First-principles data

Within PET-OMAD-S (machine-learned potential), tin (Sn) in R-3 is found to have an energy relative to the P63/mmc structure of 23.65 meV/atom.

Within r²SCAN, GeO₆Sc₂Zn in P-6m2 is found to have a mean electron mass of 0.55 electron masses.

Within SevenNet-0 (machine-learned potential), silica (SiO₂) in I4₁/amd is found to have a lowest optical phonon at the zone centre (negative if imaginary) of 301.5 cm⁻¹.

Within r²SCAN, AgMo in P2₁/m is found to have an energy of formation of 0.4 eV per atom.

BaCuO₄Sn in I4mm was studied in SCAN (remark: doubtful), where its density of states within about 0.2 eV of the Fermi level equals 0.115 states/eV per atom.

Zn2HfSnO6 in R3 (-2% biaxial strain in the (0001) plane) was studied in MACE-MPA-0 (machine-learned potential), where its energy relative to the unstrained cell equals 9.614 meV/atom and its mean in-plane stress, positive in tension equals -6.374 GPa.

Gd₂Ge₃N₄O₃ in P-42₁m was studied in PBE+U, where its energy of formation equals -1.6 eV per atom.

Within GGA-PBEsol, K2TaNbO6 in P4/mmm (+1.2% shear strain between [100] and [001]) is found to have an energy relative to the unstrained cell of 0.568 meV/atom and a shear stress of 1.167 GPa.

A 2D form of molybdenum disulfide (MoS₂) (biaxially strained in plane by -1.2%) was studied in GGA-PBEsol, where its mean distance to the nearest neighbour equals 2.383 Å, its height between the outermost atoms equals 3.144 Å, its shortest distance from S to its first shell of neighbours equals 2.383 Å and its longest distance from S to its first shell of neighbours equals 2.383 Å.

ordered In₀.₂₅Ga₀.₇₅Se in P3m1 was studied in SevenNet-l3i5+D3(BJ) (machine-learned potential), where its shear modulus (Hill average) equals 13.73 GPa, its Young's modulus (Hill average) equals 35.86 GPa, its elastic constant C11 equals 73.27 GPa, its elastic constant C12 equals 34.29 GPa, its elastic constant C13 equals 11.43 GPa and its elastic constant C33 equals 39.60 GPa.

Within rev-vdW-DF2, ReS₄Ti in P-6m2 is found to have a density of states within about 0.2 eV of the Fermi level of 0.720 states/eV per atom.

Within PW91, Ge₂Pb₃Sn in P3m1 is found to have a density of states within about 0.2 eV of the Fermi level of 0.204 states/eV per atom.

Within LDA, a 2D form of ordered MoTe₁.₅S₀.₅ (biaxially strained in plane by +1.2%) (remark: doubtful) is found to have an ionization potential of 5.0 eV.

Within GGA-PBE, PbMoO3 in Pm-3m (at 20 GPa) is found to have a density of states within about 0.2 eV of the Fermi level of 0.370 states/eV per atom.

Within GGA-PBEsol, CN₂NbZr₂ in Cm (Cm-type order, 44% pairs of dissimilar atoms) is found to have an energy of formation of -1.0 eV per atom.

CoO₄V in Cmmm (-1% biaxial strain parallel to (010)) was studied in CHGNet 0.3.0 (machine-learned potential), where its volume equals 10 Å³ per atom.

Within PBE+D3, In2GaAlSe6 in R3 is found to have a lowest optical phonon at the zone centre (negative if imaginary) of 47.17 cm⁻¹.

RhPd in P4/mmm (-2.4% uniaxial strain along [110]) was studied in GGA-PBEsol, where its density of states within about 0.2 eV of the Fermi level equals 1.811 states/eV per atom, its mean Fermi velocity equals 3.490 10⁵ m/s, its energy relative to the unstrained cell equals 5.567 meV/atom and its uniaxial stress, positive in tension equals -4.793 GPa.

selenium (Se) in P3₁21 (uniaxial strain ∥ [0001]: +1%) was studied in optB88-vdW, where its lowest optical phonon at the zone centre (negative if imaginary) equals 115.0 cm⁻¹.

CrGe₃La in P6₃/mmc was studied in GGA-PBEsol, where its volume equals 18 Å³ per atom. Experiment gives it a volume of 19.20 Å³/atom (295 K, diffraction).

BST50 (BaSrTi₂O₆) in Imm2 (+1.5% biaxial strain parallel to (001)) was studied in GGA-PBEsol, where its theoretical band gap equals 2.0 eV. Experiment gives Ba0.5Sr0.5TiO3 (alloy, Pm-3m) an optical gap of 3.2 eV (film, spin-coated at 8000 rpm on Si, annealed at 850 C, Tauc plot from reflectance).

Mo₂N₇W₅ in P-6m2 (uniaxial strain ∥ [0001]: +2%) was studied in PET-OMat-S (machine-learned potential), where its volume equals 10 Å³ per atom.

Within LDA, Mo3InTe3 in P63/m is found to have a volume of 24 Å³ per atom.

t-hafnium oxide (-3.6% biaxial strain parallel to (001), zero out-of-plane strain) was studied in GGA-PBEsol, where its static permittivity equals 27. As measured, unstrained HfO2 (phase not stated) has a static permittivity of 25 (bulk value).

Within GGA-PBE, ScInO3 in R32 (+1% biaxial strain in the (0001) plane) is found to have a theoretical smallest direct gap of 2.811 eV.

Within GFN1-xTB (tight binding), Ti4C3 in R-3m (+3% biaxial strain in the (10-10) plane) (remark: doubtful: it relaxed to a cell whose proportions differ from the given one's by over 8%) is found to have an energy relative to the unstrained cell of 6.910 meV/atom and a mean in-plane stress, positive in tension of 3.132 GPa.

Cu2AuIn2 in P3m1 (+2% biaxial strain in the (10-10) plane) was studied in PET-OMAD-S (machine-learned potential), where its energy relative to the unstrained cell equals 6.193 meV/atom and its mean in-plane stress, positive in tension equals 2.791 GPa.

Within GGA-PBE, Cd₃Se₃SnTe in P3m1 is found to have a mean electron mass of 0.12 electron masses.

Within revPBE, AsGaInN in R3m is found to have a density of states within about 0.2 eV of the Fermi level of 0.278 states/eV per atom.

Within GGA-PBE, CPbSnTi in Pmm2 is found to have a theoretical band gap of 0.0 eV.

ordered Sn₀.₅Ge₀.₅Se in R-3m was studied in GGA-PBEsol, where its lattice constant a equals 4.063 Å, its lattice constant c equals 20.02 Å, its density equals 6.081 g/cm³, its mean distance to the nearest neighbour equals 2.844 Å, its shortest distance from Se to its first shell of neighbours equals 2.809 Å and its longest distance from Se to its first shell of neighbours equals 2.951 Å.

Within GGA-PBEsol, bismuth ferrite (BiFeO₃) in R3c (-0.5% biaxial strain parallel to (0001)) (remark: not the ground state) is found to have a density of states within about 0.2 eV of the Fermi level of 0.599 states/eV per atom, a spin polarisation near the Fermi level of -64.41 %, a largest spin moment on one atom of 2.764 μB, an energy relative to the unstrained cell of 0.600 meV/atom and a mean in-plane stress, positive in tension of -1.362 GPa. Experiment gives unstrained BiFeO3 (rhombohedrally distorted perovskite, R3c) an ordered moment of 4.11 μB (single crystal, for Fe).